Simulation summary

crystal & space group & case & functional & remark & result & experiment \\
\hline
K2FeO6I & Fm-3m & neutral O vacancy, 40-atom cell & HSE06 & not the ground state & calculated widest DOS gap near the Fermi level EF 1.117 eV; calculated electronic gap between occupied and empty levels 1.117 eV; total spin magnetic moment of the cell 20 μ_B; largest atomic spin magnetic moment 4.228 μ_B & - \\
CsPdO₆I & P312, #149 & - & HISS & - & calculated widest DOS gap near the Fermi level EF 4.091 eV; calculated electronic gap between occupied and empty levels 4.091 eV & - \\
Ga₃AlP₂As₂ & Pm, #6 & - & r2SCAN & - & calculated widest DOS gap near the Fermi level EF 1.657 eV; calculated electronic gap between occupied and empty levels 1.657 eV & - \\
SnGe₅SSe₅ & Pm, #6 & - & rSCAN & - & calculated widest DOS gap near the Fermi level EF 0.249 eV; calculated electronic gap between occupied and empty levels 0.249 eV & - \\
Sc₃AlO₆ & C2/m, #12 & neutral Al-on-Sc antisite defect (AlSc) (6-fold site), 40-atom cell & vdW-DF2 & - & calculated widest DOS gap near the Fermi level EF 3.258 eV; calculated electronic gap between occupied and empty levels 3.258 eV & - \\
Al4PAsSb2 & Amm2 & - & HSE06 & - & calculated widest DOS gap near the Fermi level EF 1.274 eV; calculated electronic gap between occupied and empty levels 1.274 eV & - \\
Ga5P3As2 & Imm2 & neutral Ga vacancy (next to 3 As and 1 P), 50-atom cell & DD-r²SCANH & - & calculated widest DOS gap near the Fermi level EF 1.476 eV; largest atomic spin magnetic moment 0.183 μ_B & undoped GaAs0.4P0.6 (alloy, F-43m): band gap = 2.1 eV (300 K) \\
wolframite-type ScTaO4 & P2/c & - & MS0 & - & calculated widest DOS gap near the Fermi level EF 4.523 eV; calculated electronic gap between occupied and empty levels 4.523 eV & - \\